First-principles data

Compound & Space group & System & Method & Remark & Result & observed \\
\hline
trigonal Te & No. 152 & uniaxial [11-20] strain of -1.5% & PBE+D3(BJ) & - & lowest Γ-point phonon frequency excluding acoustic modes (imaginary reported as negative) 76.52 1/cm & - \\
NiCoFeRe & No. 47 & - & SevenNet-0 (machine-learned potential) & not the ground state & G_VRH 74.81 GPa; VRH Young's modulus 204.1 GPa; VRH Poisson's ratio 0.364; longitudinal sound velocity v_l (polycrystalline) 5.231 km/s; S-wave velocity of the polycrystalline material 2.418 km/s; θ_D from elastic constants 357.5 K & - \\
Ba2TiPbO6 & Amm2 & - & GGA-PBEsol & - & a-axis lattice constant 8.143 Å; unit cell dimension b 5.939 Å; cell parameter along the c axis 6.005 Å; theoretical density 7.155 g/cm^3; average distance from each atom to its closest neighbor 2.128 Å & - \\
Si2GeSn & No. 115 & uniaxial [001] strain of -3% & MACE-MPA-0 (machine-learned potential) & - & lowest Γ-point phonon frequency excluding acoustic modes (imaginary reported as negative) 87.36 1/cm & - \\
6H-SiC & No. 186 & (0001)-plane biaxial strain: +0.8% & PET-OMAD-S (machine-learned potential) & - & energy difference ΔE with respect to the unstrained lattice 2.303 meV atom⁻¹; average in-plane stress (tensile positive) 4.405 GPa & - \\
zinc blende ZnS & No. 216 & - & GW (G0W0 from PBE) & - & calculated direct gap E_g,dir 3.248 eV & band gap 3.8 eV (sphalerite, p-type) \\
WVO5 & No. 107 & constrained to the GeWO5 lattice & GGA-PBEsol & - & calculated energy gap 0.00 eV & - \\
GaSb & - & - & SevenNet-0 (machine-learned potential) & without LO-TO splitting & top zone-centre optical mode 182 1/cm & highest zone-centre phonon 226 cm⁻¹ (by Raman scattering, on a bulk sample) \\
Co3RuSi8 & No. 65 & (001)-plane biaxial strain: -0.75% & GGA-PBEsol & - & a-axis lattice constant 7.520 Å; unit cell dimension b 10.86 Å; cell parameter along the c axis 3.814 Å; theoretical density 5.357 g/cm^3; average distance from each atom to its closest neighbor 2.302 Å; minimum first-shell distance around Ru 2.402 Å & - \\
NiCoAg2F7 & No. 12 & - & PBE+U & - & volume 13.3 A^3/atom & - \\
PtPdGe2 & Pmn21 & at 2.5 GPa & GGA-PBE & - & volume 16.4 A^3/atom & - \\
α-MoNiO4 & - & - & r²SCAN & - & magnetic moment 0.33 μ_B/atom & - \\